Calculated properties

compound & space group & theory & remark & calculated electronic band gap [eV] & measured \\
\hline
tetragonal NaTaO3 & P4/mbm & PBE0 & doubtful: the step to a band edge, which was taken from another method's bands, may not hold here & 4.52 & NaTaO3 (perovskite, Pnma): band gap 4.0 eV (powder, diffuse reflectance) \\